When SnS2 (P-3m1) is measured, the density is 4.5 g/cm³ (hexagonal) and the cohesive energy is 3.49 eV per atom (heats of formation). With r²SCAN+rVV10, we obtain for 1T-SnS2 a ρ of 4.39 g/cm³, a decomposition energy (negative if stable) of -86 meV atom⁻¹ and an atomization energy per atom of 3.73 eV/atom.

In experiments on V2O3 (C2/c), the ordered moment is 1.2 μB (for V, at a low temperature, by neutron diffraction, on a powder and single crystals). With r²SCAN+U, we obtain for monoclinic V2O3 a maximum local moment m_max of 1.46 Bohr magnetons, a saturation magnetisation μ_0M_s of 0.00 T and a ferromagnetic stabilization energy relative to the lowest competing magnetic order of -21.6 meV per magnetic atom.

With PBEsol+DMFT at 600 K with a fixed double counting, paramagnetic, we obtain for CrGa4 (Im-3m) an E_g (DMFT, paramagnetic) of 0.0 eV, a mass renormalisation factor within DMFT of 1.25, a Sommerfeld constant per formula unit calculated within DMFT of 1.4 mJ/(mol K²), an equal-time local moment from DMFT of 1.94 Bohr magnetons and a long-time μ_loc (DMFT) of 0.14 Bohr magnetons.

Calculations on W3P (I-42m) with DFT (r2SCAN) yield a shear elastic modulus of 115 GPa and a Young's modulus (Y) of 307 GPa.

Calculations on GaIr2O6 (P42/mnm) with DFT (r2SCAN) (remark: the magnetic order is undecided) yield a maximum local moment m_max of 0.20 Bohr magnetons, a saturation magnetisation μ_0M_s of 0.00 T, an absolute value of the spin polarization at E_F of 0.00 % and a ferromagnetic stabilization energy relative to the lowest competing magnetic order of -1 meV per magnetic atom.

Calculations on Sc2SiTe (R-3m) with DFT (r2SCAN) yield a bulk modulus B_0 of 72 GPa.

Experiment gives CoGe (P213) a band gap of 0 eV (metallic, no gap). Calculations on B20 CoGe with r²SCAN+DMFT at 600 K with a fixed double counting, paramagnetic yield an E_g (DMFT, paramagnetic) of 0.0 eV, a mass renormalisation factor within DMFT of 1.39, a Sommerfeld constant per formula unit calculated within DMFT of 1.7 mJ/(mol K²), an equal-time local moment from DMFT of 1.358 Bohr magnetons and a long-time μ_loc (DMFT) of 0.12 Bohr magnetons.

Calculations on NaFe3O5 (Pnnm) with r²SCAN+U yield an E_form of -1.73 eV/atom.

With AMSET (on r²SCAN's bands), we obtain for NaSrAsS4 (Ama2) (light: 405, lifetime: 1, gap: HSE06, bands: semilocal, shift: -0.33) (remark: with an input set by hand) an electron mobility μ_n in the solar cell of 15.6 cm2/V·s and a μ_h in the photovoltaic cell of 5.4 cm2/V·s.

When Tl2SnS3 (monoclinic, C2/m) is measured, the density is 6.34 g/cm³. Calculations on Tl2SnS3 (Cmcm) with DFT (r2SCAN) yield a ρ of 6.10 g/cm³, a decomposition energy (negative if stable) of 11 meV atom⁻¹ and an atomization energy per atom of 3.22 eV/atom.

With DFT (r2SCAN), we obtain for RbNaCdO2 (C2/m) a ρ of 4.73 g/cm³, a decomposition energy (negative if stable) of 20 meV atom⁻¹ and an atomization energy per atom of 3.01 eV/atom.

Calculations on the (100) face of C6H14N4 (C2/c) with r²SCAN+rVV10 yield a specific surface energy of 0.12 J m⁻².

Calculations on V25O32 (P1) with r²SCAN+U yield an E_form of -2.36 eV/atom.

Calculations on ZrFe6Ga6 (Immm) with the RPA on formation and cohesion (on r²SCAN's orbitals) yield an E_coh (RPA) of 3.98 eV/atom.

Calculations on V3Te4Se2 (C2/m) with r²SCAN+DMFT at 600 K with a fixed double counting, paramagnetic yield an E_g (DMFT, paramagnetic) of 0.0 eV, a largest DMFT instantaneous local moment m_inst along the spin quantisation axis of 2.25 Bohr magnetons and a maximum persistent local moment μ_loc (one Cartesian component, paramagnetic DMFT) of 1.42 Bohr magnetons.

With DFT (r2SCAN), we obtain for Sr2GaGeN (P21/m) an E_form of -0.81 eV/atom.

Calculations on CaMn2SnO6 (P42/n) with r²SCAN+U yield a ρ of 5.46 g/cm³, a decomposition energy (negative if stable) of 65 meV atom⁻¹ and an electronic density of states at the Fermi level N(E_F) of 0.12 per eV per atom.

With DFT (r2SCAN), we obtain for Ti2TaSi2 (P4/mbm) a net magnetic moment μ of 0.00 μ_B/atom.

Calculations on Ni7Ge4 (Imm2) with DFT (r2SCAN) yield an E_form of -0.24 eV/atom.

With r²SCAN+U, we obtain for VP2O7 (P21) a calculated E_g of 1.11 eV.

With DFT (r2SCAN), we obtain for Mn2Sn3O8 (C2/m) a calculated E_g of 0.89 eV.

Calculations on BaNiGe2 (Cmcm) with DFT (r2SCAN) yield a calculated E_g of 0.00 eV.

With r²SCAN+rVV10, we obtain for the (30-31) face of LiMnO4·3H2O (P63mc) (without spin polarization) a specific surface energy of 0.34 J m⁻².

Calculations on TiCo7 (Fm-3m) with PBEsol+DMFT at 600 K with a fixed double counting yield a DMFT magnetic-ion character of the band-edge states (lesser of the two edge values, 0 if there is no gap or a broad band defines it) of 0.00 % and a mean persistent Co moment (DMFT) of 0.51 Bohr magnetons.

Calculations on johannsenite (CaMnSi2O6) with the RPA on the spins' coupling (on r²SCAN+U's orbitals) yield an E_AFM − E_FM (RPA) of -10 meV per magnetic atom.

With spin-polarised G0W0@HSE06 (with PBEsol+U's spin-orbit coupling added), we obtain for gamma-Ti3O5 a conduction band edge spin splitting (HSE06+G0W0 with SOC) of 0.07 eV, a SOC-corrected G₀W₀ bandgap (HSE06 starting point) of 0.76 eV and an onset of unoccupied d states measured from E_C (G0W0+SOC, HSE06 starting point) of 0.00 eV.

With hybrid DFT (HSE06), we obtain for Rb2SnAs2Se6 (P-3) a calculated E_g of 1.18 eV.

Calculations on the (101) face of murashkoite (FeP) with DFT (r2SCAN) yield a specific surface energy of 1.77 J m⁻².

Calculations on the (631) face of Fe8Co (I4/mmm) with DFT (r2SCAN) yield a WF of 4.12 eV.

With r²SCAN+rVV10, we obtain for the (001) face of ZnInAsSe (P-4m2) (remark: may be polar) a specific surface energy of 1.46 J m⁻².

With DFT (r2SCAN), we obtain for ScIrO4 (P2/c) a net magnetic moment μ of 0.00 μ_B/atom.

Calculations on CuGeAsTe (R3m) with r²SCAN+rVV10 yield an E_form of -0.04 eV/atom.